DFT results

formula & symmetry & system & theory & remark & result & observed \\
\hline
YSc3In4Al4N12 & P3m1 & - & DFT-PBEsol & - & average electron effective mass 0.53 mₑ & - \\
HKS & No. 11 & (010) facet, film 9.7 angstroms in thickness & DFT-HSE06 & - & CBM depth below vacuum 1.48 eV & - \\
Ge9SnSi2 & Cm & - & DFT-r2SCAN & - & volume 23.2 Å^3/atom & - \\
zinc-blende GaSb & - & (110) facet, film 8.6 angstroms in thickness & DFT-PBEsol & - & calculated E$_{g}$ (direct) 0.962 eV & bulk GaSb (zinc-blende, F-43m): band gap 0.68 eV (direct) \\
Heusler AlMn$_{2}$V & No. 225 & (110) facet, film 8.2 angstroms in thickness & r²SCAN+rVV10 & doubtful: it includes the strain energy of another functional's geometry & specific surface energy 2.21 J/m^2 & - \\
FeSi-type RuSi & P213 & P substituting for Si, 1 in 16 & PET-OMAD-S (machine-learned potential) & - & substitution energy E$_{sub}$ 0.26 eV & - \\
In4AlN2Sb3 & R3m & - & DFT-PBEsol & doubtful: it includes the strain energy of another functional's geometry & ΔH$_{f}$ 0.25 eV per atom & - \\
Ag4SeTe & Pc & neutral Se-on-Te antisite, 24-atom cell & DFT-PBE & - & calculated electronic gap between occupied and empty levels 0.047 eV & - \\
AlI$_{3}$P$_{3}$Pt$_{4}$Tl & No. 156 & - & DFT-r2SCAN & - & mean density of states in a window of roughly ±0.4 eV centred on E$_{F}$ 0.415 states/eV per atom & - \\
BiSbSe2Te & - & I substituting for Te in a sheet, 25% I & DFT-PBEsol & doubtful: the moment doesn't fit the electron count, so bands are partly filled on this k-mesh & calculated max. energy gap near E$_{F}$ 0.633 eV; calculated electronic gap between occupied and empty levels 0.000 eV & - \\
FNSrZn & No. 129 & La replacing Sr (La$_{\mathrm{Sr}}$), 12.5% La substitution & DFT-PBEsol & doubtful & ⟨d⟩ from the doped site to its 4 NNs 2.417 Å & - \\
Al$_{2}$GaN$_{4}$Sc & No. 10 & - & PET-OMat-S (machine-learned potential) & - & energy of mixing ΔE$_{mix}$ (reference states: ScAlN$_{2}$ and GaAlN$_{2}$, both in space group R$\bar{3}$m) 12.71 meV/atom & - \\
Al$_{5}$InN$_{6}$ & No. 8 & - & DFT-r2SCAN & - & a-axis length 11.66 Å; b-axis length 3.165 Å; c 7.519 Å & - \\
HfSe$_{2}$Te$_{2}$Ti & No. 156 & neutral Te antisite on the Se site (Te$_{\mathrm{Se}}$) (next to 3 Ti), calculated in a cell of 24 atoms & DFT (LDA) & - & mean density of states in a window of roughly ±0.4 eV centred on E$_{F}$ 0.341 states/eV per atom & - \\
SiSr & No. 63 & (100) facet, film 7.1 angstroms in thickness & PET-MAD-S 1.6 (machine-learned potential) & - & specific surface energy 1.05 J/m^2 & - \\
CHfNTi & No. 160 & neutral N antisite on the C site (N$_{\mathrm{C}}$), calculated in a cell of 28 atoms & LAK & - & mean density of states in a window of roughly ±0.4 eV centred on E$_{F}$ 0.293 states/eV per atom & - \\
Nb$_{2}$O$_{5}$ & No. 11 & 2D sheet, 2 layers thick & PBE+D3(BJ) & - & average nearest-neighbour interatomic distance 1.828 Å; vertical height h between the lowest and highest atoms 14.69 Å; average spacing between adjacent layers 7.119 Å & - \\
Sc2InN3 & P-3m1 & (10-10) surface, 5.6 Å film & DFT-PBEsol & - & average nearest-neighbour interatomic distance 2.025 Å; slab thickness between the outermost nuclei 4.444 Å; shortest interatomic distance d$_{min}$ 2.002 Å & - \\
MoS$_{4}$W & No. 187 & Sb replacing Mo (Sb$_{\mathrm{Mo}}$), 1-in-4 doping, with -1% equibiaxial strain parallel to (0001) & DFT (LDA) & doubtful & total magnetization of the cell 0.013 Bohr magnetons; largest on-site spin moment 0.004 Bohr magnetons & - \\
PtPdSe2S2 & P-1 & neutral Pt-on-Se antisite (next to 2 Pd and 1 Se), 24-atom cell, from the pure elements & DFT-PBEsol & doubtful: it includes the strain energy of another functional's geometry & formation enthalpy 1.66 eV & - \\
AlOCl & Pmmn & - & HSE06@PBE & - & calculated bandgap energy 7.44 eV & - \\
C$_{2}$SiZr & No. 186 & (10$\bar{1}$0) facet, film 8.5 angstroms in thickness & DFT-PBEsol & - & average nearest-neighbour interatomic distance 1.922 Å; slab thickness between the outermost nuclei 8.297 Å; shortest interatomic distance d$_{min}$ 1.804 Å & - \\
NbO & - & (110) film, about 8 Å thick, with W for the outermost Nb & DFT-PBE & - & mean density of states in a window of roughly ±0.2 eV centred on E$_{F}$ 0.489 states/eV per atom & - \\
In2BrI & Amm2 & - & PET-OMat-S (machine-learned potential) & - & ΔH$_{f}$ -0.68 eV per atom & - \\
S$_{3}$Se$_{5}$W$_{4}$ & No. 8 & neutral S vacancy defect (Vac$_{\mathrm{S}}$) (site 3 of 3), relative to the pure elements, supercell of 24 atoms & SevenNet-l3i5+D3(BJ) (machine-learned potential) & - & formation enthalpy 3.24 eV & - \\
ferroelectric LiNbO3 & R3c & (11-20) surface, 7.8 Å film & DFT (LDA) & - & calculated bandgap energy 2.92 eV & bulk LiNbO3 (trigonal, R3c): band gap 4.2 eV (single crystal) \\
cubic AlAs & - & - & DFT-PBEsol & - & shear modulus (VRH average) 39.25 GPa; isotropic Young's modulus in the Voigt–Reuss–Hill (VRH) scheme 99.70 GPa; second-order elastic constant C$_{11}$ 107.8 GPa; second-order elastic constant C$_{12}$ 54.55 GPa; second-order elastic constant C$_{44}$ 50.93 GPa; Poisson's ratio ν$_{H}$ in the Hill approximation 0.270 & shear modulus 44 GPa, Young's modulus 116 GPa, C11 119.3 GPa (zinc blende, 300 K), C12 57.5 GPa (zincblende), C44 59.4 GPa (cubic, 298 K), Poisson's ratio 0.27 \\
chalcopyrite LiInTe2 & I-42d & (110) surface, 9.2 Å film & DFT-HSE06 & - & calculated bandgap energy 2.43 eV & bulk LiInTe2 (chalcopyrite, I-42d): band gap 1.46 eV \\
N$_{2}$SiSr & No. 64 & - & GLLB-SC & - & harmonic mean of the directional hole effective masses 1.091 mₑ & - \\
Pb$_{4}$Se$_{3}$Te & - & 2D sheet & DFT-PBE & - & CBM depth below vacuum 3.44 eV & - \\
MoSSe & No. 164 & - & GLLB-SC & - & calculated bandgap energy 0.38 eV & MoSSe (P3m1): optical gap 1.78 eV (film, 1 layer, 0 K, photoluminescence of the neutral exciton) \\
S$_{3}$SeW$_{2}$ & No. 160 & F replacing S (F$_{\mathrm{S}}$) (site 1 of 3), substituted fraction x = 1/12 & DFT (LDA) & doubtful & total magnetization of the cell 0.001 Bohr magnetons; largest on-site spin moment 0.000 Bohr magnetons & - \\